Simulation summary

Task: estimate the GFN1-xTB (tight binding) result for NiAs-type AlAs (-2.4% isotropic strain within the (0001) plane) (remark: doubtful: it relaxed to a cell whose proportions differ from the given one's by over 8%; without LO-TO splitting).
Answer: highest optical phonon frequency at Γ 295 cm⁻¹
In experiments on unstrained AlAs (zinc blende, F-43m), the highest zone-centre phonon is 363 cm⁻¹ (Raman).

Q: What does PBEsol give for Sc2GaN3 (Immm) (-1.2% biaxial strain in the (001) plane)?
A: The mean atomic volume is 10.4 Å^3/atom.

Task: estimate the PBEsol result for PdMgSn (F-43m).
Answer: formation energy from the elements -0.56 eV per atom

Q: What does WC give for Sr2OBr2 (Ibam)?
A: The CBM effective mass is 0.33 mₑ.

Task: estimate the HISS result for TaAlAg4 (F-43m).
Answer: mean atomic volume 17.9 Å^3/atom

Q: What does TPSS give for B2 TiCu (Pm-3m)?
A: The mean atomic volume is 14.2 Å^3/atom.
Measurements on TiCu (P4/mmm) find a volume of 14.08 Å³/atom (diffraction).

Q: What does PBEsol+DMFT give for Sr2Mn4PbGe3 (Amm2)?
A: The largest local d moment surviving at long times in the paramagnet is 2.600 μB and the maximum instantaneous local moment of a d shell is 3.034 μB.

Q: What does WC give for VGe2 (I4/mmm) (strained +1.8% in shear between [001] and [110])?
A: The density of electronic states g(E) within roughly 0.2 eV on either side of the Fermi level is 0.436 states/eV per atom and the average v_F is 4.783 10⁵ m/s.

Q: What does r2SCAN+SOC give for LaRu2B2 (I4/mmm)?
A: The density of electronic states g(E) within roughly 0.2 eV on either side of the Fermi level is 0.457 states/eV per atom.

Task: estimate the HISS result for ZrMoW4 (F-43m).
Answer: calculated band gap 0.00 eV

Task: estimate the AM05 result for Ga2GeTe4 (C2/m).
Answer: density of electronic states g(E) within roughly 0.2 eV on either side of the Fermi level 0.291 states/eV per atom

Task: estimate the TASK result for CsLuScF7 (Amm2) (remark: doubtful).
Answer: hole conductivity effective mass (directional harmonic mean) 5.074 mₑ

Task: estimate the PBEsol result for CsCdAs (P4/nmm).
Answer: lowest zone-center optical phonon frequency (negative if imaginary) 49.67 cm⁻¹

Q: What does LDA give for PbO2 (Pnnm) (pressurized to 1.5 GPa)?
A: The mean atomic volume is 13.6 Å^3/atom.
Experiment gives PbO2 (P42/mnm) at ambient pressure a volume of 13.88 Å³/atom (diffraction).

Task: estimate the LDA result for Y3Cd2Ag (P4/mmm).
Answer: density of electronic states g(E) within roughly 0.2 eV on either side of the Fermi level 1.037 states/eV per atom

Q: What does PET-MAD-S 1.6 (machine-learned potential) give for NaLiLaYTe4 (P2/m)?
A: The Debye temperature Θ_D from the average sound velocity is 192.7 K.